First-principles data

crystal	symmetry	theory	mean atomic volume [Å³/atom]	observed
Zr2AuH2	I4/mmm	DFT (r2SCAN)	13	-
delta′-LiAl3	Pm-3m	DFT (r2SCAN)	16	-
Ir2CdB2	I4/mmm	DFT (r2SCAN)	12	-
half-Heusler ThRhSb	-	r2SCAN+rVV10	25	-
zirconium tin carbide MAX phase	-	DFT (r2SCAN)	18	-
lithium zinc phosphide (LiZnP)	P6_3mc	DFT (r2SCAN)	15	LiZnP (F-43m): volume 16.08 Å³/atom (diffraction)
cubic zinc hexafluorozirconate	-	DFT (r2SCAN)	16	-
Sr2BiCl	R-3m	r2SCAN+rVV10	35	-
KSbS2	C2/c	r2SCAN+rVV10	29	-
Mg2Zn3SeS4	I-4m2	DFT (r2SCAN)	21	-
GaAl3	Pm-3m	DFT (r2SCAN)	16	-
KScO2	R-3m	DFT (r2SCAN)	14	-